First-principles data

At the AM05 level, HoNiSb (F-43m) shows a V/N of 20.2 Å³/atom. In the lab, it shows a volume of 20.74 Å³/atom (diffraction). At the DFT (r2SCAN) level, orthorhombic PrPt (Pnma) shows a V/N of 24.6 Å³/atom. According to HSEsol, B2 TmZn has a bulk modulus K of 72 GPa. In experiments on it, the bulk modulus is 70.7 GPa (300 K). According to CAM-B3LYP, CsAg5Te3 (P42/mnm) (on the r2SCAN+rVV10 structure) has a calculated band gap of 2.82 eV.